Calculated properties

cubic Ba₂RuNbO₆ [Pm3̄m, no. 221] by r2SCAN → density 7.01 g/cm³, energy above competing phases 27 meV/atom, cohesive energy 6.06 eV/atom, states at Fermi level 0.15 per eV per atom
orthorhombic NbCuSiSb [Cmcm, no. 63] by r2SCAN+rVV10 → volume 16.5 Å³ per atom
triclinic AlVO₃ [P1̄, no. 2] by r2SCAN+U → volume 10.4 Å³ per atom
orthorhombic Ga₂TiO₂ [C222₁, no. 20] by r2SCAN (remark: the magnetic order is undecided) → magnetic moment 0.10 μB per atom
V2WO7 [P21] by r2SCAN+U+rVV10 → calculated band gap 0.10 eV
monoclinic Na₈CdIn₆TiS₁₆ [P2/m, no. 10] by HSE06 → magnetic moment 0.00 μB per atom
monoclinic MgZnBe₄N₄ [P2/m, no. 10] by r2SCAN → magnetic moment 0.00 μB per atom
tetragonal MgV₂O₄ [I4₁/a, no. 88] by r2SCAN+U → largest atomic moment 1.51 μB, magnetisation 0.00 T, lead of parallel spins over the best other order -24 meV per magnetic atom; vs experimental value: MgV2O4 (tetragonally distorted spinel, I-4m2): ordered moment 0.47 μB (for V, neutron diffraction)